Calculated properties

KTl2BS3 (space group P2_1/m, no. 11)
functional: r2SCAN+rVV10
avg. Bader charge (K): 0.83 e
avg. Bader charge (Tl): 0.55 e
avg. Bader charge (B): 1.73 e
avg. Bader charge (S): -1.22 e

HgNp2Br8 (mercury neptunium bromide) (space group C2/m, no. 12)
functional: r2SCAN+rVV10 shifted to the HSE06 gap
RI (long-wavelength limit): 2.56
ε_inf: 6.53
real refractive index (589 nm): 2.16
zero-frequency electronic birefringence Δn(0): 0.541
birefringence Δn at 589 nm: 0.425
optical absorption edge at 1 μm⁻¹ (direct transitions only): 0.86 eV

La2PtCu3Ge4 (space group P-4m2)
functional: r2SCAN
resistivity–mean free path product along the worst axis: 25.7 ×10⁻¹⁶ Ω m²

TlBrF (space group Pm, no. 6)
functional: r2SCAN+rVV10 shifted to the HSE06 gap
theoretical absorption onset energy minus bandgap: 0.22 eV
optical absorption edge at 10 μm⁻¹ (direct transitions only): 3.36 eV
direct contribution to the absorption coefficient at 589 nm: 0.00 per μm
ideal solar cell efficiency η (thickness L = 0.5 μm, direct absorption): 7.4 %

KBC4O8 (space group Cmcm, no. 63)
functional: r2SCAN
K/μ: 1.86
speed of sound (longitudinal): 3.79 km s⁻¹
transverse elastic wave velocity v_t: 2.12 km s⁻¹
Debye velocity: 2.36 km s⁻¹
T_D: 297 K
minimum lattice thermal conductivity: 0.80 W/m-K

La6PtSn2 (space group P-62m)
functional: r2SCAN
plasma frequency: 1.42 eV
rms electron group velocity at E_F: 1.65 ×10⁵ m/s
figure of merit ρ_0λ: 44.3 ×10⁻¹⁶ Ω m²
minimum plasma frequency: 1.19 eV
maximum Drude plasma frequency: 1.79 eV
resistivity–mean free path product along the best axis: 29.4 ×10⁻¹⁶ Ω m²

Mg-Ti-Ir compound Mg3TiIr4 (space group P4/mmm, no. 123)
functional: r2SCAN
resistivity–mean free path product along the worst axis: 11.1 ×10⁻¹⁶ Ω m²

anatase-type SnO2 (space group I41/amd)
functional: r2SCAN
electron mass m* in the basal (ab) plane: 0.26 mₑ
effective mass of electrons along the crystallographic c axis: 0.24 mₑ
expt.: SnO2 (P42/mnm): electron mass 0.299 m_e (in the basal plane, submillimetre cyclotron resonance); SnO2 (rutile, P42/mnm): electron mass 0.234 m_e (single crystal, 7e+15 carriers per cm³, along c)

CaSnSe2 (space group P4/mmm)
functional: r2SCAN+rVV10
interband ε_2 at 3 eV: 8.4
interband ε_2 at 5 eV: 7.7

MgCoBO4 (space group Pnma, no. 62)
functional: r2SCAN+U
K/μ: 1.56
speed of sound (longitudinal): 9.00 km s⁻¹
transverse elastic wave velocity v_t: 5.29 km s⁻¹
Debye velocity: 5.86 km s⁻¹
T_D: 851 K
minimum lattice thermal conductivity: 2.6 W/m-K

C17H16N4 (space group Pc)
functional: r2SCAN+rVV10
m*_DOS (electrons): 4.4 mₑ
N_C (300 K): 2.3e+20 cm^-3
CB1–CB2 separation: 0.10 eV
hole effective mass: 9.8 mₑ
density of states effective mass of holes: 6.4 mₑ
effective density of states at the valence band edge at 300 K: 4.1e+20 cm^-3

BaY4Ag5 (space group P4/mmm)
functional: r2SCAN
average volume per atom: 25 A^3/atom

AcBiAs2 (actinium bismuth arsenide) (space group Pm, no. 6)
functional: r2SCAN+rVV10
E_above_hull: 54 meV atom⁻¹
cohesive energy of the solid: 3.99 eV/atom
calculated density: 7.71 g/cm³
formation enthalpy with spin-orbit coupling: -0.828 eV/atom

Fe7Ni5 (space group Cmmm)
functional: r2SCAN
C44: 117 GPa
C55: 126 GPa
C66: 60.4 GPa

La2NiIrO6 (space group P21/c)
functional: r2SCAN+U
effective mass of holes in the b direction: 2.6 mₑ
effective mass of holes at 3° to the a-axis: 4.0 mₑ
hole effective mass at 3° from the c* axis: 12 mₑ

V-Pt-Zn compound V2Pt3Zn (space group P4/mmm, no. 123)
functional: r2SCAN
N(E_F) including spin-orbit coupling: 0.56 per eV per atom
E_coh with spin-orbit coupling: 4.99 eV/atom